Computed values

PET-OMAD-S (machine-learned potential) predicts that NbSnS2 [P6_3/mmc] (at 6 GPa) has a V/N of 19.1 Å^3/atom. Experiment gives NbSnS2 (P63/mmc) at ambient pressure a volume of 20.78 Å³/atom (diffraction).

HSE06@PBE gives ordered W0.5Mo0.5Se2 [P-6m2] a calculated band gap of 1.31 eV. In the lab, W0.5Mo0.5Se2 (monolayer, P63/mmc) shows an optical gap of 1.57 eV (monolayer, 300 K, photoluminescence).

PET-OMAD-S+D3(BJ) (machine-learned potential) predicts that SnTiI8 [P2] has a Hill shear modulus of 9.83 GPa and a VRH Young's modulus of 25.13 GPa.

GGA-PBEsol gives Ca2ZrTiO6 [P4/mmm] (remark: doubtful) a hole effective mass (harmonic mean over directions) of 1.273 mₑ.

PET-MAD-S 1.6 (machine-learned potential) gives HfTa4C5 (tetratantalum hafnium pentacarbide) [C2/m] a formation enthalpy of -0.82 eV atom⁻¹.

GGA-PBE predicts that Pb2CdSeTe2 [I4mm] has a formation enthalpy of -0.40 eV atom⁻¹.

GGA-PBEsol gives L10 PtPd [P4/mmm] ((001) biaxial strain, ε = -1.5%) (remark: without LO-TO splitting) a highest-frequency Γ mode without LO–TO splitting of 215 cm⁻¹.

MACE-MPA-0 (machine-learned potential) predicts that La3NbO7 [Cmcm] (-4.5% axial strain in the [100] direction) has a V/N of 15.1 Å^3/atom. Measurements on unstrained La3NbO7 (Cmcm) find a volume of 15.01 Å³/atom (diffraction).

GW (G0W0 from LDA) gives zinc blende ZnSe [F-43m] ((111) biaxial strain, ε = +1%) a calculated direct band gap of 1.696 eV. When unstrained ZnSe (F-43m) is measured, the band gap is 2.58 eV (298 K, direct).

GGA-PBE predicts that PdO2 [P42/mnm] (at 2 GPa) has a V/N of 11.1 Å^3/atom.

SevenNet-0 (machine-learned potential) predicts that Mn5PtNi4 [P4/mmm] has a Hill shear modulus of 27.99 GPa, a VRH Young's modulus of 79.32 GPa, an elastic stiffness constant C11 of 172.3 GPa, an elastic stiffness constant C12 of 144.9 GPa, an elastic stiffness constant C13 of 158.5 GPa and an elastic stiffness constant C33 of 178.1 GPa.

HSEsol gives ordered Zr0.25Ti0.75O2 [Cm] ((100) biaxial strain, ε = +0.8%) a calculated band gap of 4.30 eV.

HSE predicts that ScTaO4 [Cmmm] has a calculated direct band gap of 4.058 eV.

r²SCAN predicts that zinc blende Si0.5Ge0.5 [F-43m] has a K_0 of 84 GPa.

GGA-PBE gives FePt2In [P4/mmm] a maximum local spin moment of 2.970 μB.

PBEsol+D3(BJ) predicts that Mg6ZnS7 [R-3m] (+2% axial strain in the [0001] direction) has a conduction-band effective mass of 0.40 mₑ.